Simulation summary

With PW91, we obtain for tin (Sn) [Fm-3m, #225] a cell volume per atom of 28.1 Å3/atom. As measured, Sn (I41/amd) has a volume of 27.06 Å³/atom (298 K, diffraction).
With DFT-PBEsol, we obtain for Ag3Ba2LaO6 [P4/mmm, #123] ((110) biaxial strain, ε∥ = +4.5%, ε⊥ = 0) a mean nearest-neighbour distance of 2.272 Å, a smallest first-neighbour distance of barium of 2.951 Å and a maximum distance from Ba to its first-shell neighbors of 3.108 Å.
Calculations on LaTeCl [P4/nmm] (-1.2% uniaxial strain along [110]) with DFT (r2SCAN) yield a mean transverse normal strain of 0.280 %.
With DFT-PBE, we obtain for W3MoO12 [P4] (-1% uniaxial strain along [001]) a strain energy per atom of 0.430 meV/atom and a uniaxial stress σ (positive in tension) of -0.943 GPa.
With SevenNet-0 (machine-learned potential), we obtain for LiNb2O6Rb [R32, #155] (remark: without LO-TO splitting) a top zone-centre optical mode of 844 cm⁻¹.
With DFT-PBE, we obtain for AlIn2N4Sc [P3m1, #156] (remark: without LO-TO splitting) a top zone-centre optical mode of 719 cm⁻¹.
With DFT (r2SCAN), we obtain for BP2Sb [P-4m2, #115] a DOS near EF (about ±0.2 eV) of 0.302 states/eV per atom.
Calculations on GeSiO4 [F-43m] with PBE+U yield a calculated Eg of 4.04 eV.
Calculations on PbSb2Te4 [I-4m2, #119] with DFT-PBEsol yield a formation enthalpy of -0.05 eV per atom.
With DFT (r2SCAN), we obtain for AlGa5Sb6 [P3m1, #156] an a-axis length of 4.347 Å, a cell parameter along the c axis of 21.24 Å, a D_calc of 5.286 g/cm³, a mean nearest-neighbour distance of 2.656 Å, a smallest first-neighbour distance of gallium of 2.650 Å and a maximum distance from Ga to its first-shell neighbors of 2.661 Å.
Calculations on AgCuIn2 [P-6m2, #187] with DFT-PBEsol yield a DOS near EF (about ±0.2 eV) of 0.338 states/eV per atom, a mean carrier speed at the Fermi energy of 9.912 10⁵ m/s, a polycrystalline shear modulus in the Voigt-Reuss-Hill approximation of 16.22 GPa, a Young's modulus (Voigt–Reuss–Hill average) of 45.57 GPa, an elastic modulus C11 of 87.25 GPa and an elastic modulus C12 of 73.05 GPa.
Calculations on AlAuClN [R3m, #160] with r²SCAN+D4 (remark: doubtful: it includes the strain energy of another functional's geometry) yield a formation enthalpy of 0.16 eV per atom.
With DFT-PBE, we obtain for GeSi3TaTi [C2, #5] a DOS near EF (about ±0.2 eV) of 0.275 states/eV per atom.
Calculations on IrO4Sn [Cmmm, #65] with MACE-MPA-0 (machine-learned potential) yield a lowest q = 0 optical phonon frequency ν_opt (minus sign if imaginary) of 96.83 cm⁻¹.
Calculations on HfO8Ti3 [Fmm2, #42] (P = 3 GPa) with DFT-PBEsol yield a cell volume per atom of 25.4 Å3/atom.
Calculations on AuCuSi4Zr2 [P-4m2, #115] with PET-MAD-S 1.6 (machine-learned potential) yield a formation enthalpy of -0.50 eV per atom.